Calculated properties

compound; symmetry; case; method; result; experimental value
zinc germanate (Zn2GeO4); P4122; Ga_Ge; the study of a defect (r2SCAN, against HSE06's band edges); defect formation energy at mid-gap under the most favorable growth conditions 0.78 eV; -
Ag2CdZn3Ga2S8; P1; -; r2SCANh, of the electrons alone, at long wavelengths; "refr. index 2.328; n_max − n_min 0.027"; -
manganese ditelluride (MnTe2); Pnnm; -; DFT-r2SCAN; "maximum magnetic moment on an individual atom 4.34 μ_B; volume magnetization μ0M 0.00 T; abs((N_↑ − N_↓)/(N_↑ + N_↓)) at EF 0.00 %; energy change from FM to the most stable non-FM ordering -104 meV per magnetic atom"; MnTe2 (Pa-3): ordered moment = 4.28 μB (for Mn, at 4 K)
wurtz-stannite AgCd2GaS4; -; -; r2SCAN+rVV10; "flatness of the Wulff construction 1; proportion of the equilibrium particle surface occupied by the dominant facet type 43 %; average surface energy γ_avg of the Wulff particle 0.56 J/m²; formation energy at a particle size of 5 nm -0.596 eV per atom"; -